First-principles data

Crystal  Space group  System  measured  Method  Remark  Result
InGaAl2B2Sb6  P1  -  -  DFT-PBEsol  -  energy of formation 0.20 eV per atom
Ti3WZn2  P4/mmm  gallium incorporated on the zinc sublattice (Ga_Zn), 1 in 8  -  SG4  -  density of states within about 0.4 eV of the Fermi level 0.850 states/eV per atom
NaPrO2  I41/amd  (001) facet, 5.4 Å film  -  DFT (r2SCAN)  -  surface energy 0.40 J/m²
anatase TiO2  I41/amd  Rh substituting for Ti, 1 in 10  -  DFT (r2SCAN)  doubtful: the run may have ended in a false, metastable or unconverged electronic or spin state  largest spin moment on one atom 0.552 μB
Zr2Sb  I4/mmm  (100) facet, 10.2 Å film  -  TM  -  work function 3.63 eV
BeZnSn2As4  I-4  (100) surface, 8.6 Å film  -  DFT (r2SCAN)  -  ionization potential 4.94 eV
Ta3V3Rh2  R32  (10-10) surface, 8.0 Å film  -  DFT-PBEsol  -  work function 4.20 eV
TlCdSbCl6  P312  -  -  SCAN  -  mean electron mass 1.18 electron masses
Hf3Rh2Al3  P-62m  -  -  DFT (LDA)  -  density of states within about 0.4 eV of the Fermi level 0.512 states/eV per atom
IrF3  R-3c  -  formation enthalpy -1013 kJ/mol for Ir2F6 (0 K)  hybrid DFT (HSE06)  doubtful: it includes the strain energy of another functional's geometry  energy of formation -1.50 eV per atom
MgHfNi2Bi2  I-42d  (110) surface, 4.4 Å film  -  hybrid DFT (HSE06)  -  calculated smallest direct gap 0.496 eV
ZrAuZn2  Cmcm  -  -  DFT (r2SCAN)  -  volume 16.9 Å³ per atom